DFT results

DFT (PBEsol) run on MgMn6Sn6 (P6/mmm, no. 191), magnetic moments reversed on every other (0001) plane finished: net spin moment = 0.00 μB per atom
DFT (PBE) run on LiMn2S4 (Fd-3m, no. 227), [110] axis strained uniaxially by -0.75% finished: net spin moment = 0.72 μB per atom
r2SCAN+rVV10 run on rhombohedral CrCl3, [11-20] axis strained uniaxially by -1.5% finished: net spin moment = 0.75 μB per atom; vs experimental value: unstrained CrCl3 (rhombohedral low-temperature phase, R-3): saturation moment per atom 0.75 μB (in a saturating field, 2 K, magnetization)
HSE06 hybrid DFT run on TiNbO4 (P-4m2, no. 115) finished: net spin moment = 0.17 μB per atom
PW91 run on MnZn4 (Im-3m, no. 229), [001] axis strained uniaxially by +2% (remark: not the ground state) finished: net spin moment = 0.00 μB per atom
LDA+U run on La2FeBiO6 (R-3) (remark: not the ground state) finished: net spin moment = 0.50 μB per atom
r2SCAN meta-GGA run on CsCl-type FeRh, (001) plane strained biaxially by -3% finished: net spin moment = 2.18 μB per atom; vs experimental value: unstrained FeRh (CsCl-type, Pm-3m): saturation moment per atom 1.85 μB (polycrystal, 52.0 at.% Rh; high-temperature ferromagnetic phase, extrapolated to 0 K, magnetization)
DFT (PBE) run on Zr9V4Ni (P6_3/mmc, no. 194) finished: net spin moment = 0.00 μB per atom